DD-r2SCANH gives V2AgScO7 (space group C2, #5) a theoretical minimum direct energy gap of 4.248 eV.
r2SCAN50 predicts that Hg5ZnSe5Te (space group P3) (+2% biaxial strain in the (0001) plane) has a theoretical minimum direct energy gap of 2.396 eV.
DFT-LDA gives ZnMgO2 (space group I-42d, #122) a theoretical minimum direct energy gap of 1.982 eV. When ZnMgO2 (alloy, P63mc) is measured, the band gap is 4.5 eV (film).
r2SCAN+rVV10 predicts that SbN9 (space group R-3, #148) has a theoretical minimum direct energy gap of 3.234 eV.
HSE06 hybrid DFT predicts that antiperovskite Ca3SnO (space group Pm-3m) (+0.75% uniaxial strain along [111]) has a theoretical minimum direct energy gap of 0.457 eV, a strain energy per atom of 0.436 meV/atom and a uniaxial stress (tension positive) of 0.973 GPa.
EV93 gives CO2 (space group P4_2/mnm, #136) (4 GPa) a theoretical minimum direct energy gap of 7.726 eV.
evGW0@PBEsol predicts that Y6WO12 (space group R-3) has a theoretical minimum direct energy gap of 5.325 eV.
evGW0@r2SCAN gives BiN2F5 (space group Immm, #71) (+3% (100) biaxial strain, out-of-plane dimension fixed) a theoretical minimum direct energy gap of 7.468 eV.
r2SCAN+rVV10 gives Li2CaPH (space group Cmcm) a theoretical minimum direct energy gap of 2.076 eV.
HSE06+D3 predicts that Bi2Te3 (space group P-3m1) (-1% biaxial strain in the (0001) plane) has a theoretical minimum direct energy gap of 1.144 eV, a harmonic average of the effective mass of holes over crystal directions of 0.434 m_e, a strain energy per atom of 1.484 meV/atom and an average in-plane stress (σ_xx + σ_yy)/2 (tensile > 0) of -0.693 GPa. In experiments on unstrained Bi2Te3 (R-3m), the smallest direct gap is 0.18 eV and the hole mass is 0.2 m_e (300 K).
SCAN predicts that In2SeS (space group Cm, #8) has a theoretical minimum direct energy gap of 1.698 eV.
revM06 predicts that S (space group P2_1/c, #14) has a theoretical minimum direct energy gap of 5.069 eV.
HSEsol predicts that ZrSi5N8 (space group F-43m) has a theoretical minimum direct energy gap of 4.664 eV.
HSE06 hybrid DFT predicts that ZnS (space group P3m1) (-2.4% biaxial strain in the (11-20) plane) has a theoretical minimum direct energy gap of 3.434 eV and a harmonic average of the effective mass of holes over crystal directions of 0.432 m_e. In experiments on unstrained ZnS (phase not stated), the hole mass is 0.59 m_e. In experiments on unstrained ZnS (zincblende, F-43m), the band gap is 3.8 eV (direct).
HSE06 hybrid DFT gives AlGa2B2P5 (space group R3m, #160) (-1% [0001] uniaxial strain) a theoretical minimum direct energy gap of 1.609 eV.
rev-vdW-DF2 gives In2Mg2Se3Te2 (space group P-3m1, #164) (lattice fixed to that of Mg2In2S3Te2) a theoretical minimum direct energy gap of 1.209 eV.
HSE06+D3 gives C6H6IP (space group P21/m) (-2.4% uniaxial strain along [010]) a theoretical minimum direct energy gap of 3.898 eV.
HSE06 hybrid DFT predicts that In5GaP4Sb2 (space group Cm) (-1.6% biaxial strain in the (001) plane) has a theoretical minimum direct energy gap of 0.469 eV.
HSE06 hybrid DFT predicts that CdPb6S7 (space group I4/mmm, #139) has a theoretical minimum direct energy gap of 1.243 eV.
r2SCAN meta-GGA gives BaSi2 (space group P4_332, #212) a theoretical minimum direct energy gap of 0.181 eV. Experimentally, BaSi2 (Pnma) has a smallest direct gap of 1.39 eV (film, 500 nm, 295 K, direct absorption edge from photocurrent spectrum).
HSE06 hybrid DFT gives LiScSe2 (space group P3m1) a theoretical minimum direct energy gap of 3.143 eV and a harmonic average of the effective mass of holes over crystal directions of 0.397 m_e.
r2SCAN meta-GGA predicts that SnBa6O8 (space group Fm-3m, #225) has a theoretical minimum direct energy gap of 1.881 eV.
rev-vdW-DF2 predicts that C7H8O2Te (space group P-1, #2) (-0.75% [010] uniaxial strain) has a theoretical minimum direct energy gap of 2.109 eV.
HSE06 hybrid DFT gives HgS (space group R3m, #160) (lattice fixed to that of CdS) a theoretical minimum direct energy gap of 0.494 eV. As measured, unstrained HgS (red HgS, P3121) has a band gap of 2.1 eV.